First-principles data

## trigonal MoSe$_3$TeZr [P3m1, trigonal]
GW (G0W0 from PBE) results
average DOS within approximately ±0.2 eV of the Fermi level: 0.332 states/eV per atom

## hexagonal AgBiCd [P6$_3$mc, hexagonal]
PBEsol results
enthalpy of formation: 0.10 eV/atom

## CuZnAs [P63mc]
r2SCAN results
lowest q = 0 optical phonon frequency ν$_{opt}$ (minus sign if imaginary): 36.88 1/cm

## tetragonal BaSe$_4$W [I4$_1$/amd, tetragonal], -1% isotropic strain within the (001) plane
PBEsol results
remark: doubtful
ε$_s$: 10.7

## orthorhombic As$_4$BiGa$_4$In [Imm2, orthorhombic]
PBEsol results
volume per atom: 25.4 Å3/atom

## La3C2 [P-3m1]
r2SCAN+SOC results
enthalpy of formation: -0.24 eV/atom

## V3Se2 [I4/mmm]
rVV10 results
remark: without LO-TO splitting
highest phonon wavenumber at q = 0 (without LO–TO splitting): 349 1/cm

## monoclinic Cr$_2$GaInO$_6$ [Pm, monoclinic]
BEEF-vdW results
enthalpy of formation: -1.76 eV/atom

## tetragonal Ba$_3$Cu$_2$O$_5$S$_2$Sc$_2$ [I4/mmm, tetragonal]
GW (G0W0 from HSE06) results
calculated band gap E$_g$: 3.27 eV
measured: band gap = 3.24 eV (powder, diffuse reflectance)

## monoclinic Al$_2$Ga$_2$NP$_3$ [C2, monoclinic]
GFN1-xTB (tight binding) results
Debye characteristic temperature from elastic data: 435.5 K

## wurtzite CdSe [P63mc], -0.5% biaxial strain in the (11-20) plane
PBEsol on HSE06 bands+SOC results
300 K electron mobility averaged over x, y and z: 731.9 cm² V⁻¹ s⁻¹
mean electron mobility in the plane of strain at 300 K: 731.6 cm² V⁻¹ s⁻¹
μ$_e$ at 300 K (⊥ strained plane): 732.4 cm² V⁻¹ s⁻¹
hole mobility at 300 K averaged over x, y and z: 40.32 cm² V⁻¹ s⁻¹
μ$_p$ (∥ strained plane, avg., 300 K): 42.46 cm² V⁻¹ s⁻¹
p-type carrier mobility at 300 K, perpendicular to the plane of applied strain: 36.03 cm² V⁻¹ s⁻¹
measured: CdSe (P63mc): electron mobility = 650 cm²/(V s) (300 K, undoped); unstrained CdSe (P63mc): hole mobility = 50 cm²/(V s) (300 K)

## P2Se3 [P-3m1]
HSE06+D3(BJ) results
calculated band gap E$_g$: 0.49 eV